Simulation summary

HSE06 predicts that barium substituting for rubidium (Ba_Rb) in elpasolite CrNaRb₂F₆ (1-in-6 replacement) has a calculated maximum gap around the Fermi energy of 3.426 eV, a calculated highest occupied to lowest unoccupied eigenvalue gap of 0.000 eV, a net spin magnetic moment per cell of 10 μB and a highest spin moment of any atom of 2.969 μB. AM05 predicts that Bi substituting for V in alpha-V2O5 [Pmmn] (1 in 8) has a calculated maximum gap around the Fermi energy of 1.190 eV and a calculated highest occupied to lowest unoccupied eigenvalue gap of 1.190 eV. Measurements on undoped V2O5 (orthorhombic layered (Pmmn)) find an optical gap of 2.3 eV (single crystal, 300 K, transmission EELS). DD-r²SCANH gives BaSiP₂O₈ [C2/m] a calculated maximum gap around the Fermi energy of 9.575 eV and a calculated highest occupied to lowest unoccupied eigenvalue gap of 9.575 eV. r²SCAN0 predicts that a neutral B vacancy in CaB2SnO6 [R-3] (40-atom cell) (remark: doubtful) has a calculated maximum gap around the Fermi energy of 3.969 eV.